Crystal & Symmetry & System & lab value & Functional & Remark & Volume [Å^3/atom] \\
\hline
Ru$_{3}$Si$_{2}$ & P$\bar{3}$m1 & - & - & DFT (r2SCAN) & - & 13.8 \\
stannite Cu$_{2}$ZnSiTe$_{4}$ & I$\bar{4}$2m & - & - & PET-OMat-S+D3(BJ) (machine-learned potential) & - & 26.0 \\
Be5STe4 & R3m & - & - & SevenNet-l3i5 (machine-learned potential) & - & 21.1 \\
Y$_{3}$Ir$_{2}$Au & P4/mmm & - & - & DFT-PBEsol & - & 20.4 \\
Fr$_{2}$AgBiBr$_{3}$Cl$_{3}$ & Fmm2 & - & - & DFT (r2SCAN) & - & 34.5 \\
GeSbTe$_{3}$ & R3m & - & - & DFT (LDA) & - & 28.9 \\
fluorite-type PtSn$_{2}$ & Fm$\bar{3}$m & - & volume = 22.25 Å³/atom (diffraction) & DFT-PBEsol & - & 22.5 \\
Ba$_{2}$CoZnN & P4/mmm & - & - & HISS+SOC & - & 23.5 \\
Al$_{6}$AsPS$_{4}$ & C2/m & - & - & PET-MAD-S 1.6 (machine-learned potential) & - & 16.9 \\
Li2CaOS & P4/mmm & - & - & DFT-PBEsol & - & 14.2 \\
TaMoIr$_{2}$ & Cmmm & - & - & DFT (r2SCAN) & - & 15.3 \\
ZrPt$_{2}$Se$_{6}$ & P$\bar{3}$m1 & - & - & r2SCAN+D3(BJ)-ATM & - & 22.9 \\
Rh2PdSi2 & P4/mbm & - & - & DFT (r2SCAN) & - & 13.4 \\
Ti$_{6}$AgAu & Pm$\bar{3}$ & - & - & DFT (r2SCAN) & - & 16.6 \\
IrB & I41md & - & - & PET-OMAD-S (machine-learned potential) & - & 10.5 \\
W$_{8}$Hg & I4/mmm & +3.6% axial strain in the [001] direction & - & DFT-PBEsol & - & 16.3 \\
InGaS$_{2}$ & R3m & - & - & HSE06+D3(BJ) & - & 23.0 \\
IrPt$_{3}$ & P4/mmm & - & - & hybrid DFT (HSE06) & - & 14.9 \\
RuTiCN & Amm2 & - & - & r2SCAN+SOC & - & 9.9 \\
Ba2LaTaO6 & C2/m & - & - & hybrid DFT (HSE06) & - & 16.1 \\
Mg2LuAg & F-43m & - & - & DFT-PBEsol & - & 20.8 \\
Cs2ThI2Br4 & #12 & - & - & PET-OMat-S (machine-learned potential) & - & 45.9 \\
RbNaAg$_{2}$Se$_{2}$ & P$\bar{3}$m1 & - & - & hybrid DFT (HSE06) & - & 26.1 \\
Sr$_{2}$NiCuAs$_{2}$ & P$\bar{6}$m2 & - & - & DFT-PBEsol & - & 21.3 \\
Na$_{2}$InGaH$_{4}$ & Amm2 & +0.8% axial strain in the [001] direction & - & DFT-PBEsol & - & 15.9 \\
ScSbCo$_{2}$O$_{6}$ & R3 & - & - & hybrid DFT (HSE06) & not the ground state & 11.1 \\
SiGe & Imm2 & - & - & PET-OMat-S (machine-learned potential) & - & 23.2 \\
GaAlB2N4 & Cm & - & - & DFT (r2SCAN) & - & 8.3 \\
lithium iodide & P$\bar{3}$m1 & - & LiI (Fm-3m): volume = 27.00 Å³/atom (diffraction) & r2SCAN+D3(BJ) & - & 31.9 \\
SnSiGe$_{2}$ & P3m1 & under an applied pressure of 3 GPa & - & GFN1-xTB (tight binding) & - & 24.5 \\
CdPdNiIn & F$\bar{4}$3m & - & - & DFT (r2SCAN) & - & 16.1 \\
RbAsF4 & C2 & - & - & DFT (r2SCAN) & - & 18.6 \\